Calculated properties

PBEsol predicts that antiperovskite Li3SeH has a calculated Eg of 3.5 eV.

PBEsol+DMFT gives MgIrNiIn (F-43m) a largest long-lived d-shell local moment in the paramagnetic state of 0.115 μ_B, a largest equal-time local magnetic moment of any d shell of 0.934 μ_B and a quasi-particle mass in units of the bare band mass of 1.277.

PBEsol gives K2SBr3F3 (Fmm2) a calculated Eg of 1.8 eV.

HSE06 gives Hf3Ge2 (P4/mbm) ((001)-plane biaxial strain: -3.6%) a mean atomic volume of 18 Å³ per atom.

As measured, unstrained AgBi2S3Cl (P21/m) has a volume of 23.39 Å³/atom (diffraction). PBEsol gives AgBi2S3Cl (P2_1/m) ((001)-plane biaxial strain: -2%) a mean atomic volume of 22 Å³ per atom.

PBEsol+U predicts that Sc2VPO8 (I-4m2) (P = 1.5 GPa) has a hole effective mass (harmonic mean over directions) of 4.906 mₑ.

HSE06 gives Ir3Se2Te4 (C2/m) (-0.75% [100] uniaxial strain) a density of states within about 0.2 eV of the Fermi energy of 0.145 states/eV per atom.

r2SCAN gives RuPd3Ir2Si3 (Amm2) a mean atomic volume of 14 Å³ per atom.

r2SCAN predicts that Cu4Sc4Se7S (Imm2) has a formation energy from the elements of -1.2 eV/atom.

Measurements on unstrained TlNiF3 (6H, P63/mmc) find a saturation moment per atom of 0.084 μB (77 K). r2SCAN gives cubic perovskite TlNiF3 (Pm-3m) (+2% biaxial strain in the (110) plane, other dimensions held) a net magnetic moment μ of 0.0 Bohr magnetons per atom.

r2SCAN gives BaNiPb2 (Cmcm) a lattice constant a of 4.955 angstrom, a unit cell dimension b of 18.90 angstrom, a c-axis length of 4.839 angstrom, a mass per unit volume of 8.946 g cm⁻³, a mean nearest-neighbour distance of 2.870 angstrom and a distance from barium to the closest atom in its first coordination shell of 3.619 angstrom.

MACE-MPA-0 (machine-learned potential) gives RuCoCuAl (P4mm) a GH of 75.55 GPa, an aggregate Young's modulus Y (VRH) of 199.2 GPa, an elastic tensor component C11 of 229.5 GPa, an elastic tensor component C12 of 155.6 GPa, an elastic tensor component C13 of 160.9 GPa and an elastic tensor component C33 of 230.1 GPa.

r2SCAN gives NiPt (Amm2) ([001] axis strained by +1%, remaining dimensions unchanged) a mean nearest-neighbour distance of 2.585 angstrom, a distance from platinum to the closest atom in its first coordination shell of 2.564 angstrom and a first-shell Pt bond distance (max.) of 2.840 angstrom.

SevenNet-l3i5 (machine-learned potential) gives RuRh2Al3 (P-3m1) an elastic tensor component C44 of 66.68 GPa, an isotropic Poisson ratio (VRH) of 0.342, a longitudinal wave velocity of the polycrystalline aggregate of 6.041 km/s, a speed of sound (shear waves, polycrystal) of 2.958 km/s and a θD from the mean sound velocity of 415.2 K.

PET-OMat-S (machine-learned potential) predicts that Ca4AuCu3 (Pmm2) has a formation energy from the elements of -0.3 eV/atom.

LDA (VWN) gives ScNbMnFe (P4_2/mmc) a density of states within about 0.2 eV of the Fermi energy of 1.066 states/eV per atom and a largest single-site spin moment (m_max) of 0.000 μ_B.

PBEsol gives zinc metasilicate ilmenite ([0001] axis strained by +3.6%, remaining dimensions unchanged) an electron effective mass of 0.33 mₑ.

LDA gives CoTeO (P4/nmm) (remark: doubtful: it includes the strain energy of another functional's geometry) a formation energy from the elements of -0.5 eV/atom.

HSE06 gives MgSnSi2O6 (R-3) (ordering with R3 symmetry, 25% of pairs unlike) a calculated Eg of 2.8 eV.

PBEsol predicts that Al2STe2 (Imm2) (remark: without LO-TO splitting) has a highest Γ-point phonon frequency of 461 cm⁻¹.

PBEsol+D3(BJ) predicts that Cu2CdSiTe4 (Ama2) has a hole effective mass (harmonic mean over directions) of 0.129 mₑ and an energy difference ΔE with respect to the I-42m ordered configuration of 25.97 meV/atom.

r2SCAN predicts that lithium orthoantimonate (C2/m) (remark: doubtful) has a hole effective mass (harmonic mean over directions) of 2.165 mₑ.

SevenNet-l3i5 (machine-learned potential) predicts that Pb2NbIrO6 (Fm-3m) has a mean atomic volume of 13 Å³ per atom.

LDA gives Pb3AsClBr2 (P4/mmm) a mean atomic volume of 31 Å³ per atom.